compound; space group; case; theory; remark; result; experimental value
V6AsN2; P312; on the lattice of V6PN2; PW91; -; average DOS within approximately ±0.2 eV of the Fermi level 0.776 states/eV per atom; -
PbWS3Se; P3m1; external pressure of 3 GPa; LDA; -; average DOS within approximately ±0.2 eV of the Fermi level 0.611 states/eV per atom; -
HfCoIr2Si4; Pm; +3% biaxial strain parallel to (001), zero out-of-plane strain; PBEsol; -; "average DOS within approximately ±0.2 eV of the Fermi level 0.354 states/eV per atom; total energy per atom referenced to zero strain 32.78 meV/atom; average of the two in-plane principal stresses (tension taken as positive) 11.57 GPa"; -
Pt3NiAl4; R3; +1% biaxial strain in the (0001) plane; LDA; -; "average DOS within approximately ±0.2 eV of the Fermi level 0.190 states/eV per atom; total energy per atom referenced to zero strain 2.790 meV/atom; average of the two in-plane principal stresses (tension taken as positive) 3.215 GPa"; -
Ti2AlC MAX phase; P6_3/mmc; -; PBEsol; -; average DOS within approximately ±0.2 eV of the Fermi level 0.349 states/eV per atom; -
L10 PdFe; P4/mmm; -; RPBE; -; "average DOS within approximately ±0.2 eV of the Fermi level 0.747 states/eV per atom; Fermi velocity averaged over the Fermi surface 4.484 10⁵ m/s; spin polarization near the Fermi level -63.69 %; maximum local spin moment 3.049 μB"; ordered moment = 3.01 μB (for Fe, extrapolated from room temperature to 0 K, by neutron diffraction)
Hf3Zr2CN4; R3m; -; PBE; doubtful; average DOS within approximately ±0.2 eV of the Fermi level 0.317 states/eV per atom; -
LiCa2GaO4; P4/mmm; -; PBE; -; average DOS within approximately ±0.2 eV of the Fermi level 0.188 states/eV per atom; -
Ni2Ge3; P-3m1; -; r²SCAN; -; average DOS within approximately ±0.2 eV of the Fermi level 0.529 states/eV per atom; -
Ag3Cu3Sn2; Pm; -1% uniaxial strain parallel to [001]; PBEsol; -; "average DOS within approximately ±0.2 eV of the Fermi level 0.252 states/eV per atom; total energy per atom referenced to zero strain 0.213 meV/atom; uniaxial normal stress (compression negative) -0.371 GPa"; -
MgGeN2; P-6m2; -; WC; doubtful; average DOS within approximately ±0.2 eV of the Fermi level 0.096 states/eV per atom; -
SnHgSTe; Pmm2; in the unit cell of PbHgSTe; SCAN; -; average DOS within approximately ±0.2 eV of the Fermi level 0.137 states/eV per atom; -